Simulation summary

r²SCAN+SOC predicts that CoCu₂Al₃ (P4/mmm) has a density of states within about 0.2 eV of the Fermi level of 0.172 states/eV per atom, a largest spin moment on one atom of 0.872 μB and a largest orbital moment on one atom, in size of 0.023 μB.
r²SCAN+D3(BJ) predicts that α-As2Te3 (C2/m) (+2% uniaxial strain along [001]) has an energy relative to the unstrained cell of 1.250 meV/atom and a uniaxial stress, positive in tension of 0.704 GPa.
evGW0@r²SCAN gives AuZnI₃ (C2/m) (remark: doubtful: the cell's symmetry or starting geometry may have kept it from a lower structure) a theoretical band gap of 2.15 eV.
HSE predicts that Mg2HfTiN4 (P1) (remark: doubtful: the cells may differ in a second way, such as a distortion that only some of them made, so their differences needn't come from the stated change) has a mean distance to the nearest neighbour of 2.093 Å.
r²SCAN gives ZnCu2GeSe4 (I-4) a theoretical smallest direct gap of 0.309 eV. When it is measured, the band gap is 1.38 eV (powder, diffuse reflectance).
SG4 predicts that HfAuAg₄ (F-43m) has a volume of 17.5 Å³ per atom.
GGA-PBEsol predicts that Ba₂SrZr₂PbO₉ (P-3m1) has an energy of formation of -2.87 eV per atom.
HSE gives delta-tungsten carbide (+1.5% biaxial strain in the (11-20) plane, other dimensions held) a theoretical band gap of 0.00 eV. When unstrained WC (P-6m2) is measured, the band gap is 0 eV (a metal, no gap).
r²SCAN+D3(BJ) gives TeAsI (P2₁/m) (-1.2% biaxial strain in the (100) plane) a theoretical band gap of 1.01 eV.
PET-OMAD-S (machine-learned potential) predicts that SnGe₂C₄Si (Ama2) has an energy relative to the I-4 order of 24.12 meV/atom.
r²SCAN predicts that CsCaBiBr6 (P-31c) has a mean electron mass of 2.51 electron masses.
r²SCAN+D3(BJ) predicts that In₇GaSe₄S₄ (P3m1) (+1.5% biaxial strain in the (0001) plane) has a mean electron mass of 0.17 electron masses.
sX-LDA predicts that ZrW2AlC2 (P63/mmc) has a theoretical band gap of 0.00 eV.
LDA predicts that ZrMn₄In (F-43m) (spins tetrahedral) (remark: doubtful) has an energy relative to the parallel start of -0.009 meV per Mn atom.
r²SCAN+D3(BJ) predicts that 1T-PtSe2 (P-3m1) (+1.5% biaxial strain in the (0001) plane) (remark: without LO-TO splitting) has a top optical phonon of 224 cm⁻¹.
vdW-DF-C09 gives NaBaHgBi (F-43m) a mean electron mass of 0.33 electron masses.